DFT results

Crystal  Space group  System  Functional  Remark  Result  measured
rock-salt yttrium monosulfide  Fm-3m, cubic  -  DFT-r2SCAN  -  cell parameter a 5.523 Å; density 4.768 g cm⁻³; nearest-neighbor distance averaged over all atoms 2.762 Å; shortest interatomic distance d_min 2.762 Å  a = 5.49 Å, density 4.92 g/cm³ (cubic)
TiTaNbC3  P3m1  (11-20) surface, 4.6 Å film  DFT-r2SCAN  -  E_vac − EF 3.97 eV  -
Si3Ge7  R3m  neutral Si interstitial, 40-atom cell  vdW-DF2  doubtful  M_tot per cell 0.215 μ_B; highest spin moment of any atom 0.066 μ_B  -
NaMgAs  P4/nmm  (100) surface, 10.9 Å film  LAK  -  CBM depth below vacuum 3.07 eV  -
WMoSe4  Pmma  sheet, 2 layers  SevenNet-0+D3(BJ) (machine-learned potential)  -  cleavage energy 0.56 J m⁻²  -
tetragonal In3P2As  I4/mmm, tetragonal  (100) slab, d_slab = 7.8 Å  DFT (LDA)  doubtful  mean density of states in a window of roughly ±0.2 eV centred on EF 0.398 states/eV per atom  -
monoclinic WNbGeSi3  Pm, monoclinic  Vac_W⁰ (next to 4 Ge and 6 Si), 24-atom supercell, referenced to the pure elements  PET-OMat-S (machine-learned potential)  -  defect formation enthalpy ΔHf 3.62 eV  -
Be2Br3Cl  Cm  -  PET-OMAD-S+D3(BJ) (machine-learned potential)  -  VRH shear modulus G 7.73 GPa; Hill-averaged Young's modulus 19.32 GPa; maximum phonon frequency at Γ (simulation cell) 635.3 1/cm; enthalpy of mixing ΔH_mix from the Ibam end members BeCl2 and BeBr2 2.077 meV per atom; ν_VRH 0.249  -
orthorhombic HfO2 (hafnium oxide)  Pbca, orthorhombic  (001) slab, d_slab = 5.1 Å  DFT (LDA)  -  CBM depth below vacuum 4.64 eV  HfO2 (phase not stated): electron affinity 2.7 eV
CuPt-ordered In0.5Ga0.5Sb  R3m, rhombohedral  (11-20) slab, d_slab = 4.5 Å  DFT-PBE  -  calculated electronic band gap 1.00 eV  bulk In0.5Ga0.5Sb (alloy, F-43m): band gap 0.43 eV
In  P63/mmc  (10-10) surface, 5.7 Å film  optB88-vdW  -  E_vac − EF 4.24 eV  In (I4/mmm): work function 4.12 eV
trigonal SrAl2Si2 (strontium aluminum silicide)  P-3m1, trigonal  (11-20) slab, d_slab = 6.3 Å  DFT-r2SCAN  -  valence band maximum below the vacuum level 3.82 eV  -
rhombohedral NaBiF4 (sodium bismuth fluoride)  R-3m, rhombohedral  (11-20) slab, d_slab = 4.1 Å  PBEsol+D3(BJ)  -  valence band maximum below the vacuum level 6.72 eV  -
hexagonal MoSeTe  P-6m2, hexagonal  As_Te, substitution level 1/8  rev-vdW-DF2  -  cell parameter a 3.374 Å; c-axis length 13.61 Å; ⟨d⟩ from the doped site to its 3 NNs 2.581 Å; relative change in volume per atom -1.897 %  -
orthorhombic Mo-Ru-Al compound MoRuAl4  Cmmm, orthorhombic  -  DFT-PBE  -  cell parameter a 4.553 Å; lattice parameter b 8.526 Å; c-axis length 4.559 Å  -
rhombohedral Ru-Co-Al compound RuCoAl4  R-3m, rhombohedral  (11-20) slab, d_slab = 8.1 Å  DFT-PBE  -  calculated electronic band gap 0.00 eV  -
rhombohedral ScZnInO4 (scandium zinc indium oxide)  R3m, rhombohedral  (11-20) slab, d_slab = 5.1 Å  MACE-MPA-0 (machine-learned potential)  -  E_surf 1.05 J m⁻²  -
CuPt-ordered GaAs0.5Sb0.5  -  -  DFT-PBEsol  doubtful  mean density of states in a window of roughly ±0.2 eV centred on EF 0.026 states/eV per atom  -
monoclinic ordered Mg0.5Hg0.25Zn0.25Te  C2, monoclinic  -  PBEsol+D3(BJ)  -  cell volume per atom 30.9 Å^3/atom  -
orthorhombic ScTaGa2As2 (scandium tantalum gallium arsenide)  F222, orthorhombic  (110) slab, d_slab = 8.8 Å  DFT-PBEsol  -  E_vac − EF 4.03 eV  -
tetragonal ordered K0.8Na0.2Cl  I4/m, tetragonal  (001) slab, d_slab = 6.1 Å  HSE06@PBE  -  valence band maximum below the vacuum level 7.29 eV  -
monoclinic Ga2In4TeSe5  Cm, monoclinic  2D sheet, N = 2 layers  r2SCAN+rVV10  doubtful  CBM depth below vacuum 4.40 eV  -
monoclinic ordered LiGa0.5Al0.5O2  C2/m, monoclinic  (010) slab, d_slab = 7.1 Å  DFT-r2SCAN  -  calculated electronic band gap 3.20 eV  -
monoclinic ordered ZrSi0.5Ge0.5  P2_1/m, monoclinic  -  MS2  -  mean density of states in a window of roughly ±0.4 eV centred on EF 0.303 states/eV per atom  -